We ran r²SCAN on Hf2Ti2Mn3Ir [Pmmm] (remark: doubtful) and found that its DOS within ~0.2 eV of EF is 0.633 states/eV per atom, its spin polarization near the Fermi level is -70.77 % and its maximum site-projected spin moment is 1.101 Bohr magnetons.
When manganese carbide (Mn5C3) [No. 140] (with the lattice vectors of Mn5B3) is calculated with r²SCAN, the DOS within ~0.4 eV of EF is 0.525 states/eV per atom, the spin polarization near the Fermi level is 48.41 %, the ν_VRH is 0.298, the vL (polycrystal) is 6.449 km s⁻¹, the polycrystalline shear wave velocity is 3.461 km s⁻¹ and the Debye temperature (elastic) is 550.7 K.
When Li2BeSiTe4 [P1] (+1.5% biaxial strain in the (001) plane) is calculated with HSE06 (remark: doubtful), the direction-averaged hole mass mh (harmonic mean) is 0.609 m₀.
In the lab, unstrained InSb (F-43m) shows a volume of 33.85 Å³/atom (diffraction). We ran SCAN on wurtzite InSb [P63mc] (-1.2% uniaxial strain along [0001]) and found that its mean atomic volume is 34 Å³/atom.
Experiment gives C6H14N4O4S2 (P-1) at ambient pressure a volume of 10.37 Å³/atom (100 K, diffraction). When C6H14N4O4S2 [No. 2] (at 1 GPa) is calculated with r2SCAN+D3(BJ), the mean atomic volume is 9 Å³/atom.
When MnFe3 intermetallic [No. 51] (under uniaxial strain of +1.5% in the [100] direction) is calculated with HSE06, the DOS within ~0.2 eV of EF is 0.360 states/eV per atom, the spin polarization near the Fermi level is -46.59 % and the maximum site-projected spin moment is 3.584 Bohr magnetons.
We ran HSE06+D3(BJ) on C24H20ClNO2Se2 [P-1] and found that its computed band gap is 1.5 eV.
We ran MACE-MPA-0 (machine-learned potential) on BaSrHg2P2 [P-3m1] (remark: without LO-TO splitting) and found that its highest Γ-point phonon frequency is 173 cm-1.
When TiMnCo4 intermetallic [No. 216] is calculated with PBEsol (remark: without LO-TO splitting), the highest Γ-point phonon frequency is 414 cm-1.
When barium calcium sulfide (BaCa3S4) [No. 65] (with the lattice vectors of SrCa3S4) is calculated with r²SCAN, the computed Eg (direct) is 2.489 eV.
When LuGa2 [P6/mmm] is calculated with r²SCAN, the E_form is -0.6 eV per atom.
When CrO8RbSe2 [No. 147] is calculated with r²SCAN, the mean atomic volume is 15 Å³/atom.
When CFe2SnW [No. 123] (+2% (001) biaxial strain, out-of-plane dimension fixed) is calculated with PBEsol (remark: doubtful), the magnetocrystalline anisotropy energy (positive for an easy axis) is 0.311 meV/atom and the magnetocrystalline anisotropy energy density (positive for an easy axis) is 3.779 MJ/m³.
When MgSSe4Zn4 [No. 160] (biaxial ε∥ = -0.75%, (10-10) plane) is calculated with GW (G0W0@r2SCAN), the computed band gap is 2.9 eV.
We ran PBEsol on Cu3Fe2Co [Pm] (at 2 GPa) and found that its DOS within ~0.2 eV of EF is 0.816 states/eV per atom, its spin polarization near the Fermi level is -51.65 % and its maximum site-projected spin moment is 2.389 Bohr magnetons.
We ran PET-OMAD-S+D3(BJ) (machine-learned potential) on Cs2HI [No. 127] (biaxial ε∥ = +0.5%, (001) plane) (remark: without LO-TO splitting) and found that its highest Γ-point phonon frequency is 651 cm-1.
When Ru3PtNi2 intermetallic [No. 51] is calculated with HSE06 (remark: doubtful: it includes the strain energy of another functional's geometry), the E_form is 0.3 eV per atom.
When Te2SeSO8 [Cm] (-0.5% uniaxial strain along [010]) is calculated with GLLB-SC, the electron band mass is 0.68 m₀.
We ran r²SCAN on TiPtAg2 intermetallic [No. 11] and found that its E_form is -0.3 eV per atom.
We ran r²SCAN on lanthanum gold sulfide (LaAuS2) [No. 7] (remark: doubtful: two programs disagree under PBEsol) and found that its unit-cell edge length b is 9.169 angstrom.
When AuClI2K4 [No. 2] is calculated with PBEsol, the E_form is -1.3 eV per atom.
When NbWCu2Al4 intermetallic [No. 21] (C222 ordering) is calculated with r²SCAN, the mean atomic volume is 15 Å³/atom.
When BaAl2In2O7 [P63/m] (at 4.5 GPa) is calculated with PBEsol (remark: doubtful), the direction-averaged hole mass mh (harmonic mean) is 2.495 m₀.
We ran optPBE-vdW on Hf2NbSe2Te4 [No. 156] and found that its E_form is -0.7 eV per atom.